Simulation summary

HfO2 (P42/nmc), at 2 GPa by PBE0@PBE → calculated band gap 7.2 eV [lab value: HfO2 (monoclinic, P21/c) at ambient pressure: band gap 5.7 eV]
SiC (No. 186), +0.8% biaxial strain in the (0001) plane by HSE06@PBE → calculated band gap 2.9 eV [lab value: unstrained SiC (6H): band gap 3.0 eV (approximate value)]
In3PAsSb (No. 8), -3.6% biaxial strain in the (001) plane by GGA-PBEsol → calculated band gap 0.0 eV
intermetallic AgAu2In (No. 216) by GGA-PBEsol → calculated band gap 0.0 eV
Mn2PI (No. 8) by HSE06 → calculated band gap 1.9 eV
marcasite FeTe2 by MS2 → calculated band gap 0.6 eV [lab value: band gap 0.35 eV (electrical transport)]
ferroelectric orthorhombic ZrO2, -0.5% biaxial strain in the (001) plane by GGA-PBEsol → calculated band gap 3.8 eV [lab value: unstrained ZrO2 (phase not stated): band gap 5.8 eV]
cubic BaCl2 (Fm-3m), +1.5% uniaxial strain along [001] by B3PW91 → calculated band gap 7.2 eV